crystal & symmetry & case & theory & remark & result & observed \\
\hline
CaF2 & Fm-3m & - & r2SCAN meta-GGA & - & volume 13.5 Å³ per atom & volume 13.59 Å³/atom (diffraction) \\
Au2Mn & I4/mmm & (0 0 1) facet, film thickness 12.9 Å & DFT (PBEsol) & - & density of states within about 0.2 eV of the Fermi level 0.495 states/eV per atom; spin polarisation near the Fermi level -42.11 %; largest spin moment on one atom 3.902 μB & - \\
In2SeS & R3m & sheet, 2 layers & HSE06@PBE & - & theoretical smallest direct gap 1.905 eV & - \\
Hg2Te3Zn & P1 & - & r2SCAN meta-GGA & - & lattice constant a 4.527 Å; lattice constant b 7.870 Å; lattice constant c 11.99 Å & - \\
Al2NP & P3m1 & (11-20) surface, 6.9 Å film & DFT (PBE) & - & ionization energy 5.46 eV & - \\
NiPdSi2 & Pmc2_1 & (0 1 0) facet, film thickness 11.9 Å & DFT (PBE) & - & mean distance to the nearest neighbour 2.350 Å; distance between the film's outermost nuclei 10.70 Å; shortest distance between two atoms 2.306 Å & - \\
GaN3Sr3 & P6_3/m & (0001) facet, film thickness 10.7 Å & DFT (PBE) & - & ionization energy 3.41 eV & - \\
TiO2 & P3221 & (10-11) surface, 3.9 Å film & HSE06 hybrid DFT & - & theoretical band gap 4.27 eV & bulk TiO2 (tetragonal): band gap 3.1 eV \\
ordered ZrS1.5Se0.5 & - & 2D slab & HSE06 hybrid DFT & - & electron affinity 5.07 eV & - \\
TiTaAl4 & Amm2 & - & r2SCAN meta-GGA & - & formation energy -0.38 eV per atom & - \\
boron arsenide (BAs) & - & C_As center in a sheet, 1/16 substitution & r2SCAN meta-GGA & - & largest spin moment on one atom 0.021 μB & - \\
ordered Hg0.25Zn0.75S & P-4m2 & Cu_Hg center, at a (001) biaxial strain of +1.2% (ordered structure's axes), site fraction 1/4 & r2SCAN meta-GGA & - & substitution energy 0.26 eV & - \\
Al3CoGa3NiPt2 & Pm & - & DFT (PBE) & - & volume 15.2 Å³ per atom & - \\
Cd2AsCl & P3m1 & (11-20) surface, 9.0 Å film & DFT (PBE) & - & theoretical band gap 0.79 eV & - \\
ordered Cd0.125Zn0.875S & P3m1 & Li_Cd center, 1/4 substitution & r2SCAN+D3(BJ)-ATM & doubtful: the moment doesn't fit the electron count, so bands are partly filled on this k-mesh & net spin moment of the cell 0.555 μB; largest spin moment on one atom 0.074 μB & - \\
Ag2MgS4Sn & I-4 & - & WC & - & theoretical widest gap near the Fermi level 0.648 eV; theoretical gap between filled and empty levels 0.648 eV & - \\